Simulation summary

Calculations on LaMnO₄(OH)₂ (F222, orthorhombic) with DFT-r2SCAN yield a volume of 12.9 Å³ per atom. With DFT-PBE, we obtain for Ba2Ca4Br9Cl3 (Pm) a volume of 36.4 Å³ per atom. When CrNiAs (P-62m) is measured, the volume is 13.09 Å³/atom (diffraction). With DFT-PBE, we obtain for CrNiAs (P-62m) a volume of 13.5 Å³ per atom. Calculations on KNa₂Cu₃P₂ (R3̄m, rhombohedral) with HSEsol yield a volume of 19.4 Å³ per atom.